DFT results

[PBE] cubic SrTiO3 (space group Pm-3m), +2.25% uniaxial strain along [111]: strain energy per atom = 4.946 meV per atom, longitudinal stress in uniaxial tension (+) or compression (−) = 5.904 GPa
[SevenNet-l3i5 (machine-learned potential)] tetragonal germanium dioxide: total energy with respect to the P3221 structure = 8.35 meV per atom
[PBE] tetragonal Zr2HfCN2 (space group I4/mmm, #139), in the unit cell of Ti2HfCN2: DOS(E_F) = 0.245 states/eV per atom
[PET-OMat-S (machine-learned potential)] Ba2CrNiO6 (space group P4/mmm) (remark: doubtful: it relaxed to a cell whose proportions differ from the given one's by over 8%): arithmetic mean of the Voigt and Reuss shear moduli = 69.93 GPa, aggregate Young's modulus Y (VRH) = 171.1 GPa, second-order elastic constant C11 = 204.6 GPa, second-order elastic constant C12 = 61.70 GPa, second-order elastic constant C13 = 64.43 GPa, second-order elastic constant C33 = 146.3 GPa
[LDA] trigonal ordered MoS0.5SeTe0.5 (space group P3m1, #156): cell volume per atom = 20.1 Å3/atom
[r2SCAN] antiperovskite Mn3GaC: net magnetization = 1.60 μB per atom [experiment: saturation moment per atom = 0.6622 μB (powder, in a saturating field, 4.2 K, high-field magnetisation)]
[r2SCAN] monoclinic ordered Ge0.25Si0.75 (space group P2/m, #10), under biaxial strain of -1.6% in the (100) plane: longest Si bond length in the first coordination shell = 2.378 Å, ε_⊥ (normal to the (100) plane) = 0.658 %
[PBEsol] hexagonal Co3Ag (space group P-6m2, #187), in the unit cell of Co3Pd: net magnetization = 1.16 μB per atom
[PBE] L10 PtPd, under biaxial strain of +1.5% in the (001) plane: average DOS within approximately ±0.2 eV of the Fermi level = 1.864 states/eV per atom, mean Fermi speed = 3.228 10⁵ m/s, strain energy per atom = 3.813 meV per atom, average in-plane stress (σ_xx + σ_yy)/2 (tensile > 0) = 2.653 GPa
[PBE] cadmium iodide (CdI2), two-dimensional (2D) nanosheet: mean 2D Young's modulus = 20.00 N/m
[MACE-MPA-0 (machine-learned potential)] tetragonal Ru2IrNi2Al5 (space group P4mm, #99): second-order elastic constant C44 = 111.2 GPa
[HSE06@PBE] hexagonal tungsten dinitride (WN2) (space group P6_3/mmc, #194): calculated smallest valence-to-conduction band gap at the same k-point = 2.316 eV
[PBEsol] cubic niobium nitride (NbN) (space group F-43m, #216), in the unit cell of HfN (remark: without LO-TO splitting): highest Γ-point phonon frequency = 341 cm⁻¹
[MACE-MPA-0 (machine-learned potential)] rhombohedral ordered HgTe0.5S0.5 (space group R-3m, #166): cell volume per atom = 25.8 Å3/atom
[rSCAN] alpha-GeSe (space group Pnma), -1.5% uniaxial strain along [001]: calculated smallest valence-to-conduction band gap at the same k-point = 1.019 eV [experiment: unstrained GeSe (Pnma): smallest direct gap = 1.15 eV (single crystal, room-temperature absorption)]
[PBE] CaAl2 (space group P6/mmm), started as P-3m1: average DOS within approximately ±0.2 eV of the Fermi level = 0.430 states/eV per atom, total energy with respect to the P6/mmm structure = -2.03 meV per atom